Computed values

When Ga3 Zr5 [P63/mcm, #193] is calculated with DFT-r2SCAN, the mean on site force constant (Zr) is 122 N/m and the mean on site force constant (Ga) is 120 N/m.

We ran DFT-r2SCAN on Ba2CaCu3F14 [C2/c] and found that its rms displacement at 298 K (Ba, a) is 0.097 Å, its rms displacement at 298 K (Ba, b) is 0.102 Å, its rms displacement at 298 K (Ba, c) is 0.105 Å, its rms displacement at 298 K (Ca, a) is 0.101 Å, its rms displacement at 298 K (Ca, b) is 0.092 Å and its rms displacement at 298 K (Ca, c) is 0.084 Å.

We ran DFT-r2SCAN on Ca1 N10 Si7 [Pc, #7] and found that its electron Frohlich coupling is 2.43, its electron polaron binding is 134 meV, its electron polaron mass is 0.90 m_e and its mean longitudinal polar phonon is 54 meV.

In experiments on MnO (Fm-3m), the thermal conductivity is 0.1 W/(cm K) (single crystal, 310 K, Verneuil-grown, unannealed). We ran r2SCAN+U on manganosite (MnO) (calculated at 300 K) and found that its lattice thermal conductivity is 14 W/(m K), its isotopically pure lattice thermal conductivity is 14 W/(m K), its lattice thermal conductivity in 100 nm grains is 8.2 W/(m K), its lattice thermal diffusivity is 4.4 mm²/s, its isochoric heat capacity is 3.26 MJ/(m³ K) and its heat capacity weighted anharmonic linewidth percent of frequency is 4.2.

When tetragonal MnCuAs is calculated with DFT-PBEsol, the current weighted mean free path at 300 K is 9.2 nm and the size of the currents spin polarisation is 0.0 %.

We ran r2SCAN + SOC on n-type conduction in Ag1 S3 Sr1 Y1 [C2/m, #12] and found that its Seebeck coefficient at 900 K (doping 1e+18 per cm³) is -551 μV/K, its Seebeck coefficient at 900 K (doping 1e+19 per cm³) is -357 μV/K and its Seebeck coefficient at 900 K (doping 1e+20 per cm³) is -173 μV/K.

When Ag1 Ga1 S4 Si1 [I-4, #82] is calculated with DFT-r2SCAN, the rms displacement at 298 K (S, c) is 0.121 Å and the rms displacement at 298 K (S, perpendicular to c) is 0.107 Å.

We ran DFT-r2SCAN on Na3 O1 S3 V1 [Cmc21, #36] (calculated at 300 K) and found that its frequency below which heat is carried (50%) is 38 cm-1 and its frequency below which heat is carried (90%) is 153 cm-1.

When Dy1 Na1 Se2 [R-3m, #166] (calculated at 600 K) is calculated with r2SCAN+rVV10, the lattice thermal conductivity within one 100 nm grain (a) is 2.0 W/(m K), the lattice thermal conductivity within one 100 nm grain (b) is 2.0 W/(m K) and the lattice thermal conductivity within one 100 nm grain (c) is 0.69 W/(m K).

In experiments on Ag1 Cs2 F4 (Cmce), the saturation moment per atom is 0.1143 μB (K2NiF4-type layered perovskite, powder, 5 K, field-magnetization scan). We ran DFT-r2SCAN on Ag1 Cs2 F4 [Cmce, #64] and found that its net magnetic moment is 0.14 μB per atom.

When Bi2 Cl1 O4 Pr1 [P4/mmm, #123] is calculated with r2SCAN + SOC, the undoped carriers of each sign (900 K) is 6.8e+15 per cm³.

We ran r2SCAN+rVV10 on CuC2NH2Br [P-1, #2] (remark: without LO-TO splitting) and found that its highest zone-center phonon frequency is 3179 cm⁻¹.